First-principles data

HSE06 hybrid DFT run on Te5Se(100) (#5), 17.6 Å film finished: theoretical band gap = 0.86 eV
HSE06 hybrid DFT run on P-Cu2WS4, ultrathin sheet, 2 layers finished: theoretical band gap = 2.41 eV; vs expt.: Cu2WS4 (I-42m): optical gap = 2.1 eV (roughly, at an unstated temperature, by diffuse reflectance, on a powder)
WC run on ordered LiTa0.5Nb0.5O3 (#146) finished: theoretical band gap = 3.40 eV
vdW-DF-cx run on IrRh2Al3 (#164) finished: theoretical band gap = 0.00 eV
WC run on AlIn2GaO6 (R3) finished: theoretical band gap = 2.08 eV
DFT (PBEsol) run on NaAgSc2Se4 (#123) finished: theoretical band gap = 0.00 eV
DFT (PBEsol) run on TiVC2(110) (#123), 6.3 Å film finished: theoretical band gap = 0.00 eV
HSE06 hybrid DFT run on ordered Hf0.5Ti0.5O2 (#88) finished: theoretical band gap = 4.87 eV; vs expt.: Hf0.5Ti0.5O2 (orthorhombic, Pbcn): optical gap = 3.42 eV (nanostructure, nanocrystalline sputtered film, allowed indirect transition, optical transmission)
optB88-vdW run on Ca2CuO3 (Immm), (001) surface, 6.0 Å film finished: theoretical band gap = 0.00 eV; vs expt.: bulk Ca2CuO3 (Immm): band gap = 1.7 eV (electron spectroscopy)
GW (G0W0@PBE) run on Cu4SO (P-43m) finished: theoretical band gap = 1.30 eV
PBE0 run on ordered InSe0.25S0.75 (#6) finished: theoretical band gap = 1.97 eV
non-SCC DFTB+LJ (tight binding) run on BN (F-43m), (110) surface, 5.1 Å film finished: theoretical band gap = 3.96 eV; vs expt.: bulk BN (cubic, F-43m): band gap = 6.0 eV
GLLB-SC run on TlBiS2 (#166) finished: theoretical band gap = 0.87 eV; vs expt.: band gap = 0.4 eV
HSE06@PBE run on ordered Al2.5Ga0.5N2P (#157) finished: theoretical band gap = 1.86 eV
HSE06@PBE run on ordered InTe0.5Se0.5 (#8) finished: theoretical band gap = 0.83 eV
HSE06@PBE run on SnGeSi4 (Imm2), (010) surface, 12.0 Å film, hydrogen-capped finished: theoretical band gap = 1.04 eV